Crystal, Space group, System, Method, Remark, Result, measured
Ni13Pt11, P-3m1, -, r²SCAN, -, shear modulus 98 GPa; Young's modulus 255 GPa, -
uranium zirconium carbide UZrC₂, "R-3m, rhombohedral", "point defect V_C×, in the carbon-rich limit", r²SCAN, -, formation energy 1.79 eV, -
CaCu₇Mn₄AlGe₃Se₁₆, "P1, triclinic", -, HSE06, -, volume 23.5 Å³ per atom, -
BaSr(O₂)₂, "C2/m, monoclinic", -, r2SCAN+rVV10, -, volume 15.0 Å³ per atom, -
magnesium bismuthate (Bi₂MgO₆), "P-31m, trigonal", "(0001) surface plane, slab: large", the study of adsorption in HSE06+D4 (starting from r2SCAN's structures), at this coverage, adsorption energy of OH by HSE06+D4 2.58 eV, -
BaMgPF, "P4/nmm, tetragonal", (102) surface plane, r²SCAN, -, surface energy 0.59 J/m², -
lithium gallate (LiGaO₂), "Pbam, orthorhombic", -, r2SCAN+rVV10, -, volume 10.6 Å³ per atom, LiGaO2 (Pna21): volume 10.75 Å³/atom (diffraction)
Y₂Co₃Ga intermetallic, "R-3m, rhombohedral", -, r²SCAN, -, formation energy -0.25 eV per atom, -